First-principles data

1. Cs3NaAu4 in Pm-3m: HSE06 calculated smallest direct gap 1.378 eV
2. NaCdIrH₆ in F-43m, on the lattice of NaMgIrH6: HSE06 calculated smallest direct gap 4.998 eV
3. SrCu2O2 in I41/amd, +0.8% uniaxial strain along [110]: r2SCAN calculated smallest direct gap 2.099 eV; vs observed: unstrained SrCu2O2 (tetragonal, I41/amd): optical gap 3.3 eV (direct, approximate)
4. Lu₂O₂S (lutetium oxysulfide) in P-3m1: PBEsol calculated smallest direct gap 3.031 eV; vs observed: optical gap 4.48 eV (at an unstated temperature, by diffuse reflectance, on a powder)
5. SiBr₃ (hexabromodisilane) in R-3: GW (G₀W₀@HSE06) calculated smallest direct gap 7.186 eV
6. spinel cadmium indate: DD-RSH-CAM calculated smallest direct gap 3.772 eV
7. AuLaO₂ in R-3m: M05 calculated smallest direct gap 4.859 eV
8. LiSrP in P4/nmm: PBEsol calculated smallest direct gap 0.752 eV
9. InGa₂AlSb₄ in I-4, +3% uniaxial strain along [110]: LDA (remark: doubtful: the gap is so narrow that the bands may be crossed or inverted) calculated smallest direct gap 0.018 eV
10. Al₄N₃P in Pm, +3% biaxial strain in the (001) plane, other dimensions held: PBEsol calculated smallest direct gap 0.425 eV
11. HgCd₃Te₄ in Amm2: HSE06 calculated smallest direct gap 0.973 eV; vs observed: Cd0.75Hg0.25Te (alloy, F-43m): optical gap 1.15 eV (film, electrodeposited as x = 0.72, annealed at 300 C with Hg loss, optical absorption)
12. Sr₂AuAs in Fm-3m: r2SCAN+D3(BJ) calculated smallest direct gap 1.144 eV
13. Cd3MgS4 in Amm2: HSE06 calculated smallest direct gap 2.583 eV
14. rutile GeO2 in P42/mnm, -0.8% uniaxial strain along [001]: evGW@r2SCAN calculated smallest direct gap 4.962 eV; vs observed: unstrained GeO2 (rutile, P42/mnm): band gap 4.68 eV (10 K, optical absorption)
15. monoclinic ZrO2 in P21/c: DD-r2SCANH calculated smallest direct gap 5.990 eV; vs observed: smallest direct gap 5.3 eV (monoclinic, electron energy loss spectroscopy)
16. CsRbH₂S₂ in Pm, +1.5% biaxial strain in the (100) plane: HISS calculated smallest direct gap 4.658 eV, energy relative to the unstrained cell 0.805 meV/atom, mean in-plane stress, positive in tension 0.291 GPa